Simulation summary

## Be5Te4S (Cc)
r2SCAN+rVV10 results
net magnetic moment: 0.00 μB per atom

## Ba3NiO4 (I4/mmm)
r2SCAN+rVV10 results
volume: 17.0 Å³ per atom

## wurtzite cadmium selenide (P63mc)
r2SCAN+rVV10 results
shear modulus: 14 GPa
Young's modulus: 39 GPa
experiment: shear modulus 15.3 GPa, Young's modulus 50 GPa

## bismuth manganese oxide BiMn2O5 (Pbam), temperature: 300, mass of: Bi, mass: 114.8
Boltzmann equation in r2SCAN+U, with Bi's mass set to 114.8 results
mean width of the phonons, as a share of their frequency, at 300 K by the Boltzmann equation in r2SCAN+U, with one element's mass changed: 1.48 %
share of the lattice thermal conductivity that is tunnelling between modes at 300 K by the Boltzmann equation in r2SCAN+U, with one element's mass changed: 8.84 %
share of the heat-carrying phonons' scattering that is by four-phonon collisions at 300 K by the Boltzmann equation in r2SCAN+U, with one element's mass changed: 5.0 %
free path beyond which half of the heat is carried at 300 K by the Boltzmann equation in r2SCAN+U, with one element's mass changed: 42.5 nm

## Tl2SiTe3 (Pnma)
HSE06 results
calculated least direct gap: 0.63 eV

## RaBeSiS4 (I-4)
HSE06 results
calculated band gap: 3.96 eV

## rubidium mercury zinc fluoride RbHgZnF6 (P42/mmc)
G₀W₀@r2SCAN results
narrowing of the bands at the Fermi level by G0W0 from r2SCAN: -4 %
occupied bandwidth by G0W0 from r2SCAN: 6.45 eV
quasiparticle weight Z at the Fermi level by G0W0 from r2SCAN: 0.50

## Ti4SiC3 (R-3m), (01-18) face
r2SCAN results
work function: 4.17 eV

## Li3InP2 (I-42d)
HSE06 results
calculated band gap: 2.05 eV
experiment: Li3InP2 (I41/acd): band gap 1.99 eV (powder, UV-Vis reflectance)

## strontium calcium bismuth telluride SrCa3BiTe3 (Pm-3m)
r2SCAN results
density: 4.83 g/cm³
energy above competing phases: 120 meV/atom
cohesive energy: 3.73 eV/atom
states at Fermi level: 0.58 per eV per atom

## zircon-type lutetium orthovanadate, temperature: 300
Boltzmann equation in PBEsol results
mean lattice thermal conductivity at 300 K by the Boltzmann equation in PBEsol: 6.13 W/(m K)
lattice thermal conductivity in its worst direction at 300 K by the Boltzmann equation in PBEsol: 5.77 W/(m K)
ratio of the best direction's lattice thermal conductivity to the worst's at 300 K by the Boltzmann equation in PBEsol: 1.19
mean width of the phonons, as a share of their frequency, at 300 K by the Boltzmann equation in PBEsol: 2.60 %
share of the lattice thermal conductivity that is tunnelling between modes at 300 K by the Boltzmann equation in PBEsol: 6.00 %
experiment: thermal conductivity 8 W/(m K) (single crystal, along c, undoped, approximate literature average)

## Zn2PdAuO4 (P2/m), (10-1) surface
r2SCAN results
remark: may be polar
surface energy: 0.78 J/m²

## SiSF8 (R3)
HSE06 results
calculated band gap: 7.63 eV

## Be2Si2AsP3 (C2)
r2SCANh, of the electrons alone, at long wavelengths results
birefringence: 0.026
refractive index: 2.921

## strontium yttrium iron oxide Sr2YFeO6 (P21/c)
r2SCAN+U results
largest atomic moment: 2.72 μB
magnetisation: 0.00 T
lead of parallel spins over the best other order: -9 meV per magnetic atom

## titanium tantalum oxide TiTa2O6 (P42/mnm), temperature: 300
r2SCAN+U results
remark: without scattering by spins
lattice thermal conductivity in its best direction at 300 K by the Boltzmann equation in r2SCAN+U: 8.85 W/(m K)
mean lattice thermal conductivity with one isotope of each element at 300 K by the Boltzmann equation in r2SCAN+U: 8.18 W/(m K)
lattice thermal conductivity along a at 300 K by the Boltzmann equation in r2SCAN+U: 8.85 W/(m K)
lattice thermal conductivity along b at 300 K by the Boltzmann equation in r2SCAN+U: 8.85 W/(m K)
lattice thermal conductivity along c at 300 K by the Boltzmann equation in r2SCAN+U: 6.77 W/(m K)